Simulation summary

crystal & space group & case & theory & remark & result & expt. \\
\hline
CuBeGaSe$_{3}$ (copper beryllium gallium selenide) & No. 20 & - & r2SCAN meta-GGA & - & formation energy -0.67 eV/atom & - \\
FeSn(BO$_{3}$)$_{2}$ & No. 148 & - & HSE06 hybrid DFT & the magnetic order is undecided & largest atomic moment 3.53 μB; magnetisation 0.00 T; lead of parallel spins over the best other order 0.0 meV per magnetic atom & - \\
Li-Pd-Bi compound LiPdBi & No. 107 & (110) surface plane & r2SCAN meta-GGA & - & work function 4.13 eV & - \\
ordered Zr$_{0.75}$Ti$_{0.25}$N & No. 166 & - & DFT (PBEsol) & - & density 7.01 g/cm³; energy above competing phases 37 meV/atom; states at Fermi level 0.34 per eV per atom & - \\
La$_{2}$MgTe$_{4}$ (lanthanum magnesium telluride) & No. 122 & - & r2SCAN+rVV10 & - & net magnetic moment 0.00 μB/atom & - \\
Si$_{2}$BP & No. 122 & (211) surface plane & r2SCAN meta-GGA & may be polar & surface energy 1.80 J/m2 & - \\
Ca$_{3}$V$_{2}$O$_{8}$ (calcium vanadium oxide) & No. 166 & - & HSE06 hybrid DFT & - & calculated band gap 5.10 eV & Ca3V2O8 (R3c): optical gap 3.55 eV (powder, UV-vis diffuse reflectance onset) \\
defect chalcopyrite CdGa$_{2}$Se$_{4}$ & - & - & HSE06 hybrid DFT & - & calculated band gap 2.40 eV & band gap 2.43 eV (single crystal, photoelectric measurements) \\
ScP5 & P21/m & - & HSE06 hybrid DFT & - & calculated least direct gap 1.19 eV & - \\
KTa$_{2}$Te$_{4}$ (potassium tantalum telluride) & No. 12 & - & r2SCAN meta-GGA & - & formation energy -0.62 eV/atom & - \\
CaB5O7F3 & Cmc21 & - & HSE06 hybrid DFT & - & calculated least direct gap 8.78 eV & - \\
NaGaO$_{2}$ (sodium gallium oxide) & No. 61 & Na$_{i}$ defect & r2SCAN meta-GGA & - & binding energy of one added Na atom -1.19 eV; volume that one added Na atom takes up 17.6 Å³; voltage for one added Na atom -1.19 V; change of the cell's net moment with one Na atom added 0.00 μB & - \\
Ag$_{2}$CdSiTe$_{2}$Se$_{2}$ & No. 5 & - & r2SCAN+rVV10 & - & volume 27.9 Å³/atom & - \\
Ti$_{5}$Si$_{3}$C & No. 193 & (11-22) surface plane & the study of adsorption in HSE06 (starting from r2SCAN's structures) & - & adsorption energy of Cl by HSE06 -2.649 eV & - \\
Ag2HgGeSe2S2 & C2 & - & r2SCAN+rVV10 & - & net magnetic moment 0.00 μB/atom & - \\
Sc$_{3}$SbTe$_{2}$ & No. 166 & - & r2SCAN meta-GGA & - & volume 25.6 Å³/atom & - \\
fcc Ir & - & (111) surface plane & r2SCAN meta-GGA & - & work function 5.53 eV & work function 5.7 eV (single crystal, (111) face) \\
Tb$_{3}$Co$_{2}$Ge$_{4}$ (terbium cobalt germanide) & No. 12 & (001) surface plane & r2SCAN meta-GGA & - & surface energy 1.20 J/m2 & - \\
Sc$_{4}$HfN$_{4}$ (scandium hafnium nitride) & No. 166 & (10-17) surface plane & r2SCAN meta-GGA & - & surface energy 1.57 J/m2 & - \\
CaV$_{4}$O$_{9}$ (calcium vanadium oxide) & No. 85 & (001) surface plane & r2SCAN+U & - & adsorption energy of H on an anion 0.07 eV & - \\
SrCaYRuO$_{6}$ & No. 7 & - & r2SCAN meta-GGA & - & largest atomic moment 1.60 μB; magnetisation 0.00 T; lead of parallel spins over the best other order -29 meV per magnetic atom & - \\
inverse trirutile Cr$_{2}$TeO$_{6}$ & - & - & HSE06 hybrid DFT & - & calculated least direct gap 3.47 eV; calculated band gap with spin-orbit coupling 3.48 eV & - \\
Mg$_{3}$Hg$_{12}$RuS$_{16}$ (magnesium mercury ruthenium sulfide) & No. 217 & - & r2SCANh & - & largest atomic moment 2.54 μB; magnetisation 0.06 T & - \\
ZnMoTeO$_{6}$ & No. 18 & - & r2SCAN+U, scaled to measurement & - & energy of Mn²⁺'s emission from r2SCAN+U 1.87 eV & - \\
Sr-Au-In compound SrAu$_{2}$In$_{2}$ & No. 62 & - & r2SCAN meta-GGA & - & net magnetic moment 0.00 μB/atom & - \\
AgGeAsSe & No. 160 & (01-18) surface plane & RPBE & - & surface energy 0.16 J/m2 & - \\
ZrTi$_{2}$Te (zirconium titanium telluride) & No. 82 & - & r2SCAN meta-GGA & - & shear modulus 47 GPa; Young's modulus 124 GPa & - \\
cubic Co$_{3}$O$_{4}$ & - & - & r2SCAN+rVV10 & - & calculated band gap 1.26 eV & - \\
Pd-Cu-Au compound PdCu$_{3}$Au$_{4}$ & No. 123 & (104) surface plane & RPBE & - & adsorption energy of O by RPBE 1.63 eV; adsorption energy of CO by RPBE -1.08 eV; adsorption energy of O less that of CO by RPBE 2.71 eV & - \\
LaNiSb (lanthanum nickel antimonide) & No. 194 & - & r2SCAN+rVV10 & - & formation energy -0.97 eV/atom & - \\
TeO3 & R-3c & - & r2SCAN+rVV10 & - & depth of the self-trapped hole's level 1.44 eV; hole self-trapping energy 0.49 eV & - \\
Cu$_{2}$HgSiSe$_{4}$ & No. 31 & - & HSE06 hybrid DFT & - & calculated band gap 1.08 eV & - \\